PBE predicts that HgZnTe2 [P-4m2] has a lattice parameter along the a axis of 4.514 Å, a c of 6.432 Å, a ρ of 6.603 g/cc, an average nearest-neighbor distance of 2.733 Å, a minimum first-shell distance around Te of 2.692 Å and a largest Te–ligand distance in the first coordination shell of 2.856 Å.
r2SCAN predicts that orthorhombic CsAuSe [Cmcm, no. 63] (+1.5% (001) biaxial strain) has a lowest optical-branch frequency at the BZ center (negative for an imaginary mode) of 11.76 cm^-1.
LDA gives shandite Co₃Sn₂S₂ (-1% (112̄0) biaxial strain) a net magnetic moment μ of 0.1 Bohr magnetons per atom. In experiments on unstrained Co3Sn2S2 (R-3m), the saturation moment per atom is 0.1243 μB (powder, magnetisation).
PBEsol predicts that rhombohedral SbInNi₂O₆ [R3, no. 146] (+2% (0001) biaxial strain) has a net magnetic moment μ of 0.0 Bohr magnetons per atom.
PBE+D3(BJ) gives orthorhombic MoVS₃Te [Pmn2₁, no. 31] a formation energy per atom of -0.8 eV atom⁻¹.
PBE gives tetragonal Ga₃As₂Bi [I4̄m2, no. 119] (remark: without LO-TO splitting) an ω_max(Γ) of 230 cm^-1.
r2SCAN gives cubic mercury telluride [F4̄3m, no. 216] a lattice parameter along the a axis of 6.578 Å, a ρ of 7.657 g/cc and an average nearest-neighbor distance of 2.849 Å. In the lab, it shows a = 6.46 Å (coloradoite, cubic) and a density of 8.1 g/cm³ (zincblende, 300 K).
SCAN predicts that monoclinic Li₃SbNi₂O₆ [C2/c, no. 15] has a max. atomic spin moment m_s of 1.647 Bohr magnetons. When Li3SbNi2O6 (C2/m) is measured, the ordered moment is 1.62 μB (for Ni, low-temperature neutron powder diffraction).
MACE-MPA-0 (machine-learned potential) predicts that triclinic Li₄TeO₅ [P1̄, no. 2] (-3% (010) biaxial strain) has a ΔE vs. the undeformed cell of 10.85 meV per atom and an average in-plane normal stress (+ tensile, − compressive) of -6.274 GPa.
r2SCANh predicts that hexagonal boron nitride (+1.2% (0001) biaxial strain) has a calculated direct band gap of 4.793 eV. In the lab, BN (hexagonal (h-BN), P63/mmc) shows a smallest direct gap of 6.4 eV (film, 300 K, photocurrent spectroscopy).
r2SCAN+D3(BJ) gives hexagonal TaWS₄ [P6̄m2, no. 187] (+3% (0001) biaxial strain) a N(E) within ~0.2 eV of E_F of 0.417 states/eV per atom, a ΔE vs. the undeformed cell of 29.03 meV per atom and an average in-plane normal stress (+ tensile, − compressive) of 7.936 GPa.
PBE predicts that cubic BaSrHfSnO₆ [F4̄3m, no. 216] (ε_[110] = +1.5%, uniaxial) has a calculated direct band gap of 3.646 eV.
MACE-MPA-0 (machine-learned potential) predicts that monoclinic InCu₇O₄ [C2/m, no. 12] (-2% (001) biaxial strain) has an average volume per atom of 14 Å³ per atom.
PBEsol predicts that Ge11Si [Cm] (remark: without LO-TO splitting) has an ω_max(Γ) of 386 cm^-1.
PET-OMat-S (machine-learned potential) predicts that hexagonal AuGeN [P6₃mc, no. 186] (remark: doubtful: it relaxed to a cell whose proportions differ from the given one's by over 8%) has an average volume per atom of 18 Å³ per atom.
PBE+D3(BJ) gives CdI2-type vanadium ditelluride an average volume per atom of 23 Å³ per atom. Experimentally, VTe2 (C2/m) has a volume of 24.47 Å³/atom (diffraction).
MACE-MPA-0 (machine-learned potential) predicts that tetragonal K₅Sr₂As₃ [I4/mmm, no. 139] has a lowest optical-branch frequency at the BZ center (negative for an imaginary mode) of 39.25 cm^-1.
rVV10 predicts that hexagonal CrNbS₄ [P6̄m2, no. 187] (+1.2% (0001) biaxial strain) (remark: doubtful) has a lattice parameter along the a axis of 3.280 Å, a c of 12.08 Å, a ρ of 4.030 g/cc, an average nearest-neighbor distance of 2.428 Å, a minimum first-shell distance around S of 2.372 Å and a largest S–ligand distance in the first coordination shell of 2.483 Å.
PBE predicts that rhombohedral TiSiC₂ [R3m, no. 160] (ε_[0001] = +0.8%, uniaxial) has an average volume per atom of 12 Å³ per atom.
PBEsol predicts that orthorhombic Pb₂ZrSnO₆ [Amm2, no. 38] has a calculated bandgap of 2.3 eV.
PBEsol predicts that MgZn3S4 [P3m1] (-1.2% uniaxial strain along [0001]) has a static ε_r of 8.
PBE gives NiFe [R-3m] a net magnetic moment μ of 1.6 Bohr magnetons per atom. Experiment gives NiFe (alloy, Fm-3m) a saturation moment per atom of 1.64 μB (magnetic induction).
LDA gives Ti [Fm-3m] a bulk modulus K of 126 GPa. In experiments on Ti (hcp alpha phase, P63/mmc), the bulk modulus is 114 GPa (compression experiment).
PBE gives tetragonal La₂MoFePb₂ [P4̄m2, no. 115] an average volume per atom of 27 Å³ per atom.
r2SCAN0 predicts that CdZnGeO4 [Imma] (+1.5% biaxial strain in the (010) plane) has a calculated bandgap of 3.6 eV.
PBEsol+SOC predicts that trigonal Cd₃S₂Se [P3̄m1, no. 164] (+0.5% (101̄0) biaxial strain) has a total DOS at the Fermi energy of 0.095 states/eV per atom.
LDA predicts that rhombohedral AuRuC₂O₆ [R3̄, no. 148] has a N(E) within ~0.2 eV of E_F of 0.527 states/eV per atom, a spin polarization near the Fermi level of -61.42 % and a max. atomic spin moment m_s of 0.610 Bohr magnetons.
PET-OMat-S (machine-learned potential) predicts that MgFeO3 [R-3] (+2% uniaxial strain along [0001]) has an average volume per atom of 11 Å³ per atom.
r2SCAN gives GeSi11 [P-4m2] (+1.2% biaxial strain in the (001) plane) an average volume per atom of 21 Å³ per atom.
PBE+D3(BJ) gives trigonal BiSbTe₂ [P3m1, no. 156] (ε_[11̄00] = -1.2%, uniaxial) an average volume per atom of 33 Å³ per atom.
PBE gives cubic cesium lead bromide (ε_[110] = +1.2%, uniaxial) an average volume per atom of 43 Å³ per atom. In the lab, unstrained CsPbBr3 (Pm-3m) shows a volume of 40.45 Å³/atom (diffraction).
PET-MAD-S 1.6 (machine-learned potential) predicts that shandite-type Pd₃Pb₂S₂ (ε_[112̄0] = +2%, uniaxial) has an average volume per atom of 21 Å³ per atom.